Cu3 Ni1 Pt4 in P4/mmm, +3% axial strain along [100] at fixed cross-section | DFT-HSE06 | theoretical energy band gap: 0.0 eV
Nb4MoSi3C8 in P3m1, -0.8% biaxial strain in the (0001) plane | SOGGA | theoretical energy band gap: 0.0 eV
Ag2 Cl6 Sn1 in R-3, -2% equibiaxial strain in (0001) | DD-PBE0 | theoretical energy band gap: 3.9 eV
Ca1 Ge2 Pd1 Pt1 in I-4m2, cell parameters taken from CaCoPdGe2 | DFT (LDA) | theoretical energy band gap: 0.0 eV
Hf3 S8 Zr1 in R-3m | r2SCAN+D3(BJ) | theoretical energy band gap: 1.2 eV
NaTaF6 in P42/mcm, +6.75% shear strain between [001] and [110] | DFT-HSE06 | theoretical energy band gap: 8.5 eV
Ag6 Cd1 In1 in P4/mmm | DFT-PBEsol | theoretical energy band gap: 0.0 eV
Cl5 Nb1 Rb2 Se1 in I4mm | PBEsol+DMFT | theoretical energy band gap: 1.7 eV
Ag1 Cu1 Ge1 Hg1 Te4 in I-4, +1.6% axial strain along [110] at fixed cross-section | DFT-HSE06 | theoretical energy band gap: 0.2 eV
Co5 Hf1 in Cmmm | DFT-HSE06 | theoretical energy band gap: 0.0 eV
Cd1 S1 Sn1 in P3m1, +2.4% equibiaxial strain in (0001) | DFT-HSE06 | theoretical energy band gap: 0.0 eV
Mn3 Pd1 Pt2 in P3m1 | DFT-PBEsol (remark: not the ground state) | theoretical energy band gap: 0.0 eV
β-CuCNS in R3m, under uniaxial strain of -0.8% in the [11-20] direction | DFT-PBEsol | theoretical energy band gap: 2.1 eV; vs observed: unstrained CuCNS (beta, hexagonal (rhombohedral), R3m): band gap 3.6 eV (powder, UV-visible absorption)
Cd3 Mg1 S6 Zn2 in P3m1, -2% equibiaxial strain in (11-20) | LAK | theoretical energy band gap: 2.3 eV
Al1 In4 P3 Sb2 in Imm2, cell parameters taken from Ga4AlP3Sb2 | DFT (LDA) | theoretical energy band gap: 0.4 eV
MgGeAl2In2O8 in Cm | DFT-HSE06 | theoretical energy band gap: 2.9 eV
Ge2 In4 La2 Rh1 in I4/mmm, cell parameters taken from La2RhAl4Ge2 | PBEsol+DMFT | theoretical energy band gap: 0.0 eV
Co1 Fe1 Pt5 in R3m, under uniaxial strain of +1.5% in the [0001] direction | DFT-r2SCAN | theoretical energy band gap: 0.0 eV
Cd5BeS3Te3 in Cm | TPSSh | theoretical energy band gap: 1.5 eV
Pb4 S2 Sn1 Te3 in I4mm | DFT-PBEsol (remark: doubtful: the gap is so narrow that the bands may be crossed or inverted) | theoretical energy band gap: 0.1 eV
Co1 Ni5 Pt2 in I4/mmm, +1.5% axial strain along [001] at fixed cross-section | DFT-PBEsol | theoretical energy band gap: 0.0 eV
Mo1 Pt2 in Immm, at a pressure of 8 GPa | HSE12s | theoretical energy band gap: 0.0 eV
Ge1 Se1 Te1 in I212121 | GW (G0W0@PBEsol) | theoretical energy band gap: 1.7 eV
Br5 Cl1 Ge1 Rb2 in I4mm, +2.4% equibiaxial strain in (001) | DSH | theoretical energy band gap: 3.8 eV